When NaFeO6Cl (space group P312, no. 149) is calculated with MACE-MPA-0+D3(BJ) (machine-learned potential) (remark: doubtful: it relaxed to a cell whose proportions differ from the given one's by over 8%), the lowest optical phonon at the zone centre (negative if imaginary) is 109.7 cm⁻¹.
When Ga4AlSb2As3 (space group R3m) is calculated with HSE06, the calculated smallest direct gap is 0.213 eV.
We ran PET-OMAD-S (machine-learned potential) on BiSO (space group I4/mmm, no. 139) and found that its bulk modulus is 74 GPa.
When MoNi3 (space group Pm-3n, no. 223) is calculated with rSCAN, the volume is 11.7 Å³/atom. Experimentally, MoNi3 (Pmmn) has a volume of 11.90 Å³/atom (diffraction).